{"formula": "WNbSe3Te", "sg": "No. 156", "xc": "r2SCAN+D3(BJ)", "near-Fermi-level density of states (DOS, window half-width ≈ 0.4 eV) [states/eV per atom]": 0.459}
{"formula": "CsCl-type ruthenium aluminide", "case": "neutral C interstitial (C_i), calculated in a cell of 32 atoms", "xc": "PBE", "near-Fermi-level density of states (DOS, window half-width ≈ 0.4 eV) [states/eV per atom]": 0.600}
{"formula": "cubic Laves phase Cr2Nb", "xc": "LDA", "remark": "doubtful", "near-Fermi-level density of states (DOS, window half-width ≈ 0.4 eV) [states/eV per atom]": 1.037}
{"formula": "MnLiAs", "sg": "No. 129", "xc": "r2SCAN", "remark": "not the ground state", "near-Fermi-level density of states (DOS, window half-width ≈ 0.4 eV) [states/eV per atom]": 0.568, "spin polarization near the Fermi level [%]": 4.50, "maximum local spin moment [μ_B]": 3.274, "experimental value": "MnLiAs (tetragonal, antiferromagnetic, P4/nmm): ordered moment = 3.72 μB (for Mn, 1.6 K, neutron powder diffraction)"}
{"formula": "InNi2Mg", "sg": "No. 139", "xc": "AM05", "near-Fermi-level density of states (DOS, window half-width ≈ 0.4 eV) [states/eV per atom]": 0.586}
{"formula": "Si4Ge3C", "sg": "No. 215", "xc": "PBEsol", "near-Fermi-level density of states (DOS, window half-width ≈ 0.4 eV) [states/eV per atom]": 0.106, "excess enthalpy over a mechanical mixture of F-43m SiGe and F-43m SiC [meV atom⁻¹]": 257.5}
{"formula": "romarchite (stannous oxide)", "case": "neutral missing Sn atom (v_Sn), +0.5% biaxial strain in the (001) plane, 32-atom supercell", "xc": "vdW-DF-cx", "near-Fermi-level density of states (DOS, window half-width ≈ 0.4 eV) [states/eV per atom]": 0.129}
{"formula": "Al2Au2Th", "sg": "No. 129", "case": "La substitutional on Th (La_Th), 25% La-doped", "xc": "PBEsol", "remark": "doubtful", "near-Fermi-level density of states (DOS, window half-width ≈ 0.4 eV) [states/eV per atom]": 0.437}
{"formula": "Mo3TaS8", "sg": "No. 187", "case": "neutral H interstitial (H_i), calculated in a cell of 36 atoms", "xc": "TPSS", "near-Fermi-level density of states (DOS, window half-width ≈ 0.4 eV) [states/eV per atom]": 0.282}
{"formula": "NiAgSrAs2", "sg": "No. 119", "case": "with +2% equibiaxial strain applied parallel to (001)", "xc": "r2SCAN+rVV10", "near-Fermi-level density of states (DOS, window half-width ≈ 0.4 eV) [states/eV per atom]": 0.369}
{"formula": "ordered Ta0.6Nb0.4Si", "sg": "No. 71", "xc": "r2SCAN", "near-Fermi-level density of states (DOS, window half-width ≈ 0.4 eV) [states/eV per atom]": 0.565}
{"formula": "SnTiTe4", "sg": "No. 156", "case": "Nb substitutional on Ti (Nb_Ti), 1 out of 4", "xc": "revTPSS", "near-Fermi-level density of states (DOS, window half-width ≈ 0.4 eV) [states/eV per atom]": 0.611}
{"formula": "ZrCl3", "sg": "P63/mcm", "case": "Hf substituting for Zr, 16.7% Hf", "xc": "PBE+D3(BJ)", "near-Fermi-level density of states (DOS, window half-width ≈ 0.4 eV) [states/eV per atom]": 0.280}
{"formula": "Sc2Al3Ga", "sg": "R-3m", "xc": "PBEsol", "near-Fermi-level density of states (DOS, window half-width ≈ 0.4 eV) [states/eV per atom]": 0.526, "Γ-point frequency of the computational cell's topmost phonon branch [cm^-1]": 460.1, "excess enthalpy over a mechanical mixture of Fd-3m ScAl2 and Fd-3m ScGa2 [meV atom⁻¹]": -16.49}
{"formula": "FeCoNi", "sg": "Imm2", "case": "neutral B interstitial, 27-atom cell", "xc": "r2SCAN", "near-Fermi-level density of states (DOS, window half-width ≈ 0.4 eV) [states/eV per atom]": 0.767, "spin polarization near the Fermi level [%]": -62.55, "net spin magnetisation per cell [μ_B]": 43.2, "maximum local spin moment [μ_B]": 2.784}
{"formula": "Si3C", "sg": "P3m1", "case": "N substituting for C, 1 in 9", "xc": "GFN1-xTB (tight binding)", "near-Fermi-level density of states (DOS, window half-width ≈ 0.4 eV) [states/eV per atom]": 0.212}